aluminum oxide [Cmc21], (001)-plane biaxial strain: +3% by HSE06+BSE → binding energy of the first direct exciton 0.926 eV, EX (lowest bright state) 4.815 eV, refractive index at λ = 589 nm from the Bethe–Salpeter equation 1.653; vs experiment: unstrained Al2O3 (R-3c): exciton binding = 0.13 eV (from a model of the critical points, by vacuum ultraviolet spectroscopy); unstrained Al2O3 (phase not stated): refractive index = 1.76 (at 760 nm)